rev-vdW-DF2 run on TaNb2WRu2 [P4mm], +1.5% biaxial strain in the (110) plane finished: near-Fermi-level density of states (DOS, window half-width ≈ 0.2 eV) = 0.883 states/eV per atom
AM05 run on bcc In finished: average volume per atom = 25.8 A^3/atom [measured: In (I4/mmm): volume 25.49 Å³/atom (diffraction)]
HSE06@PBE run on Cs2BaSnI6 [P4/m], on the lattice of Cs2PbSnI6 finished: calculated electronic band gap = 2.00 eV
DFT-PBEsol run on Sn2S3Se, 2D sheet, +6% uniaxial strain along a shortest lattice vector finished: E_vac − E_CBM = 5.61 eV
DFT-PBEsol run on Ti5HfCN5 [P3m1] finished: near-Fermi-level density of states (DOS, window half-width ≈ 0.4 eV) = 0.365 states/eV per atom
DFT-PBEsol run on MoCrSi2 [P2_1], -0.8% biaxial strain in the (001) plane finished: unit-cell edge length a = 4.664 Å, lattice constant b = 4.684 Å, unit-cell edge length c = 4.733 Å, D_calc = 6.556 g/cc, average nearest-neighbour interatomic distance = 2.357 Å, min. Si–1NN distance = 2.311 Å
DFT (LDA) run on ReSeTe [P63mc], on the lattice of WSeTe finished: near-Fermi-level density of states (DOS, window half-width ≈ 0.2 eV) = 0.947 states/eV per atom
PET-OMat-S (machine-learned potential) run on YSc4N5 [I4/m] (remark: without LO-TO splitting) finished: maximum zone-center phonon frequency (no LO-TO splitting) = 553 1/cm
DFT-PBEsol run on ZnGeO3 [R3c], on the lattice of ZnSnO3 finished: average nearest-neighbour interatomic distance = 1.947 Å, avg. NN distance at the Ge site (6 neighbors) = 2.051 Å
PET-OMat-S (machine-learned potential) run on MnAs [F-43m] finished: average volume per atom = 22.9 A^3/atom [measured: MnAs (Pnma): volume 16.73 Å³/atom (diffraction)]
DFT (LDA) run on RhCo3 [P21/m], -3% biaxial strain in the (100) plane finished: unit-cell edge length a = 6.051 Å, lattice constant b = 2.452 Å, unit-cell edge length c = 5.722 Å, D_calc = 10.96 g/cc, average nearest-neighbour interatomic distance = 2.385 Å, min. Rh–1NN distance = 2.392 Å
DFT-PBEsol run on Zn2SSe [P3m1] finished: directionally averaged hole effective mass (harmonic mean) = 0.335 m_e